DFT results

## C14H14N4O4 (space group P-1), at p = 2 GPa
rVV10 results
calculated smallest direct gap: 1.604 eV

## Hg1 In2 Pt3 (space group P4/mmm), +1.5% biaxial strain parallel to (001)
DFT-r2SCAN results
remark: doubtful
total energy per atom referenced to zero strain: 1.288 meV atom⁻¹

## S7 Sn3 Te1 Ti1 (space group P3m1), +2.4% [11-20] uniaxial strain, lateral dimensions fixed
r²SCAN+rVV10 results
remark: doubtful: the average over energy may be far from the value at the Fermi level itself, and can even change the other way
near-Fermi-level density of states (DOS, window half-width ≈ 0.4 eV): 0.272 states/eV per atom

## Hf1 S3 (space group P2_1/m), +1.5% uniaxial strain parallel to [100]
rev-vdW-DF2 results
calculated bandgap energy: 1.05 eV
experimental value: unstrained Hf1 S3 (ZrSe3 type, P21/m): optical gap = 2.8 eV (optical absorption)

## C10H10F2CdN6O2 (space group P-1)
DD-r²SCANH results
calculated bandgap energy: 6.05 eV

## Al2 As3 Ga4 Sb3 (space group P3m1)
PET-OMAD-S (machine-learned potential) results
elastic stiffness coefficient c44: 27.69 GPa
ν (Hill average): 0.267
H_V (empirical estimate): 4.556 GPa
longitudinal sound speed in the polycrystalline material: 4.370 km/s
polycrystalline transverse sound velocity: 2.464 km/s
Debye temperature Θ_D from the average sound velocity: 276.6 K

## Fe1 Ir2 Rh1 (space group I-4m2)
DFT-HSE06 results
net magnetization: 0.98 μB/atom

## Cl2 Hg1 Pb2 S2 (space group C2/m)
DFT-r2SCAN results
cell parameter a: 14.20 Å
b-axis length: 4.220 Å
cell length c: 8.518 Å
density: 5.993 g/cm3
mean nearest-neighbour (NN) spacing: 2.677 Å
cell angle beta (conventional cell): 125.5 degrees

## Hg6 S1 Se6 Sn2 Te1 (space group Imm2)
DFT-PBEsol results
near-Fermi-level density of states (DOS, window half-width ≈ 0.4 eV): 0.301 states/eV per atom

## As1 Sc1 (space group P6_3/mmc)
DFT-HSE06 results
calculated bandgap energy: 0.00 eV
experimental value: As1 Sc1 (Fm-3m): band gap = 0 eV (metallic, no gap)

## C4 N4 Nb1 Ta6 W1 (space group Fmm2), +2% uniaxial strain parallel to [010]
DFT-r2SCAN results
longest W bond length in the first coordination shell: 2.244 Å
mean strain normal to the load axis: -0.457 %

## Ca2HgO3 (space group P-3m1)
DFT-r2SCAN results
remark: doubtful: the cell is unstable against strain in DFT
elastic stiffness coefficient c11: 183.7 GPa
elastic stiffness coefficient c12: 103.2 GPa
elastic stiffness coefficient c13: 82.47 GPa
elastic stiffness coefficient c33: 184.9 GPa
elastic stiffness coefficient c44: -48.68 GPa

## Nb1 Rh2 (space group Fd-3m)
HSE12 results
calculated bandgap energy: 0.00 eV

## In4 Ni3 Sn1 (space group P4mm), +1.5% uniaxial strain parallel to [110]
DFT-r2SCAN results
cell parameter a: 3.142 Å
cell length c: 14.77 Å
density: 8.591 g/cm3
mean nearest-neighbour (NN) spacing: 2.754 Å
shortest Sn nearest-neighbour distance: 2.717 Å
longest Sn bond length in the first coordination shell: 2.745 Å

## cubic LaAlO3 (space group Pm-3m)
PET-OMat-S (machine-learned potential) results
lowest optical phonon frequency at Γ (imaginary shown as negative): 134.1 cm⁻¹

## FeZn6 (space group Fm-3m), +3% biaxial strain in the (111) plane
DFT-r2SCAN results
volume per atom: 15.1 A^3/atom

## Au5 Cr1 (space group Pm)
PBEsol+DMFT results
maximum long-time d-shell magnetic moment in the paramagnetic phase: 4.426 μ_B
max. d-shell μ_inst: 4.497 μ_B

## Al4 Ir3 Pt9 (space group Amm2)
DFT-r2SCAN results
near-Fermi-level density of states (DOS, window half-width ≈ 0.4 eV): 0.597 states/eV per atom

## Mn8Sn (space group I4/mmm), +2% uniaxial strain along [001], other dimensions held
DFT-HSE06 results
calculated bandgap energy: 0.00 eV

## Al5 Co2 Nb1 (space group I4/mmm)
DFT-PBEsol results
E_form: -0.52 eV atom⁻¹

## FeGeAl (space group I4mm)
DFT (LDA) results
E_form: -0.28 eV atom⁻¹

## Al3 As1 Sb2 (space group Cmcm), +2.4% [001] uniaxial strain, lateral dimensions fixed
PET-MAD-S 1.6 (machine-learned potential) results
total energy per atom referenced to zero strain: 3.821 meV atom⁻¹
applied uniaxial stress (σ > 0 for tension): 2.327 GPa

## F5 Fe1 Rb2 (space group P4/mmm), -1.5% uniaxial strain parallel to [001]
DFT-r2SCAN results
largest single-site spin moment (m_max): 4.216 μ_B
total energy per atom referenced to zero strain: 1.442 meV atom⁻¹
applied uniaxial stress (σ > 0 for tension): -1.519 GPa
experimental value: unstrained F5 Fe1 Rb2 (Pnma): ordered moment = 3.5 μB (for Fe, extrapolated to 0 K)

## Ge1 Pt1 Si1 Ti1 (space group P4mm)
RPA@r²SCAN results
E_form: -0.39 eV atom⁻¹